Crystal	Symmetry	System	Theory	Volume [Å³/atom]	experiment
HfSe2	R-3m	-	r2SCAN+D3(BJ)	25.8	-
orthorhombic In3Ga2P3As2	Imm2	(001) biaxial strain, ε = -1%	PBEsol	24.0	-
rhombohedral Ni2PtAg3Bi6	R-3	-	PET-OMAD-S (machine-learned potential)	22.6	-
tetragonal CsSrCl3	P4/mbm	-	r2SCAN	35.6	-
hexagonal LiO	P-6m2	-	HSE06	8.2	LiO (P63/mmc): volume 8.37 Å³/atom (diffraction)
trigonal Ga8As7N	P3m1	-	PBEsol	20.9	-
trigonal CsGeSbI6	P312	P = 4 GPa	LDA	37.7	-
MgZn2Se3	Cmc21	-	PET-OMat-S (machine-learned potential)	24.7	-